First-principles data

1. cesium lead iodide (Pm-3m, no. 221): PBE hole effective mass (harmonic mean over directions) 0.153 m0
2. ZnCd3Se4 (P21, no. 4): PBEsol effective mass of electrons 0.06 m0
3. HfTaCN (P3m1): PBE electronic DOS in a window of about ±0.2 eV centered on the Fermi energy 0.200 states/eV per atom, average band velocity magnitude at EF 4.868 10⁵ m/s, intraband plasma frequency ωp (isotropic average) 3.693 eV, in-plane Drude plasma frequency 3.049 eV, ωp ∥ c 4.724 eV, (ρλ)_avg over directions 20.57 10⁻¹⁶ Ω m²
4. Co2GeSi (P21): PBE min. Co–1NN distance 2.326 Å, longest center-to-vertex distance in the Co coordination polyhedron 2.832 Å
5. PbZr2O3 (P-6m2, no. 187): MACE-MPA-0 (machine-learned potential) (remark: doubtful: it relaxed to a cell whose proportions differ from the given one's by over 8%) cell volume per atom 17 Å3/atom
6. Zr3Si5C4Ge4 (Pm, no. 6): PBEsol electronic DOS in a window of about ±0.4 eV centered on the Fermi energy 0.312 states/eV per atom
7. AlYN2 (R-3m, no. 166): LDA hole effective mass (harmonic mean over directions) 0.461 m0
8. TiSnBa2O6 (Amm2, no. 38), -1% (001) biaxial strain: PBEsol cell length a 7.967 Å, unit-cell parameter b 5.723 Å, cell length c 5.843 Å, theoretical density 6.697 g/cm3, ⟨dNN⟩ 2.113 Å, min. Ti–1NN distance 1.852 Å
9. ScTlS2 (P63/mmc, no. 194): r2SCAN calculated lowest direct band-gap energy E_dir 1.912 eV
10. HAlO2 (Pmn21, no. 31): MACE-MPA-0+D3(BJ) (machine-learned potential) B0 148 GPa [measured: bulk modulus 152 GPa (powder, static compression)]
11. Ti2PbCaO6 (P4/mmm, no. 123): PBE cell volume per atom 12 Å3/atom
12. silver iodide (F-43m, no. 216), +3% (001) biaxial strain: PBE+D4 (remark: doubtful) orientationally averaged electronic relative permittivity εr,∞ 5.066, directionally averaged long-wavelength refractive index 2.251 [measured: unstrained AgI (sphalerite, F-43m): refractive index 2.22 (at 589 nm); unstrained AgI (zincblende, F-43m): electronic permittivity 4.9]
13. Sn2MgO3 (Cmc21, no. 36): HSE06@PBE calculated lowest direct band-gap energy E_dir 2.373 eV
14. Hf3Nb2N5 (R-3m), +0.5% uniaxial strain along [1-100]: r2SCAN cell length c 38.79 Å, theoretical density 11.72 g/cm3, ⟨dNN⟩ 2.229 Å, min. Nb–1NN distance 2.231 Å, longest center-to-vertex distance in the Nb coordination polyhedron 2.239 Å, mean strain normal to the load axis -0.145 %
15. WNbS4, nanosheet, +3% equibiaxial in-plane strain: PBE electronic DOS in a window of about ±0.2 eV centered on the Fermi energy 0.409 states/eV per atom, strain-induced change in total energy 25.44 meV/atom, mean in-plane 2D stress (positive = tensile) 4.165 N/m
16. MgI2 (R-3m): PBEsol+D3(BJ) (remark: without LO-TO splitting) ω_max(Γ) 287 cm⁻¹
17. NbTaLiNaO6 (R3, no. 146), -0.8% (0001) biaxial strain: PET-OMAD-S+D3(BJ) (machine-learned potential) strain-induced change in total energy 0.994 meV/atom, average in-plane stress (tensile positive) -1.830 GPa
18. Zr3RuN4 (P-6m2): r2SCAN electronic DOS in a window of about ±0.2 eV centered on the Fermi energy 0.497 states/eV per atom
19. ZrMoO5 (I4mm), at 5 GPa: PET-OMat-S (machine-learned potential) cell volume per atom 19 Å3/atom
20. Zn2CdSe3 (P3m1, no. 156): PBE hole effective mass (harmonic mean over directions) 0.209 m0, Voigt–Reuss–Hill shear modulus 21.36 GPa, Young's modulus (Voigt–Reuss–Hill average) 56.22 GPa, elastic stiffness c11 82.39 GPa, elastic stiffness c12 35.01 GPa
21. FeCrO3 (R-3, no. 148): MACE-MPA-0 (machine-learned potential) cell volume per atom 11 Å3/atom
22. Rh2O3 (R-3c), +0.5% biaxial strain in the (10-10) plane: PBE cell volume per atom 11 Å3/atom
23. ScAlN2 (C2/m, no. 12): revPBE cell volume per atom 10 Å3/atom
24. iron diboride (Pnma, no. 62), +1% (010) biaxial strain: r2SCAN longest center-to-vertex distance in the B coordination polyhedron 2.239 Å, out-of-plane strain normal to (010) -0.402 %
25. GaInMgO4 (Imma, no. 74): MACE-MPA-0 (machine-learned potential) (remark: without LO-TO splitting) ω_max(Γ) 611 cm⁻¹
26. AuGaOTe (R3m), at 2 GPa: r2SCAN (remark: doubtful) average band velocity magnitude at EF 10.03 10⁵ m/s
27. SnGe3Si2N8 (Pm, no. 6), uniaxial strain ∥ [100]: +2.4%, transverse dimensions constant: MACE-MPA-0 (machine-learned potential) strain-induced change in total energy 5.147 meV/atom, uniaxial tensile stress (negative in compression) 5.366 GPa
28. ZrMoN2 (P63/mmc, no. 194), in the unit cell of MoRuN2: PBEsol calculated Eg 0.0 eV
29. Fe2BaPAs (I4mm, no. 107): PBEsol cell volume per atom 18 Å3/atom
30. Zn2CuMgO4 (P-42m, no. 111): SevenNet-0 (machine-learned potential) B0 127 GPa
31. Bi3Se2S (P-3m1, no. 164): LDA cell volume per atom 26 Å3/atom
32. fcc iridium, external pressure of 10 GPa: rSCAN cell volume per atom 14 Å3/atom [measured: Ir (Fm-3m) at ambient pressure: volume 14.15 Å³/atom (diffraction)]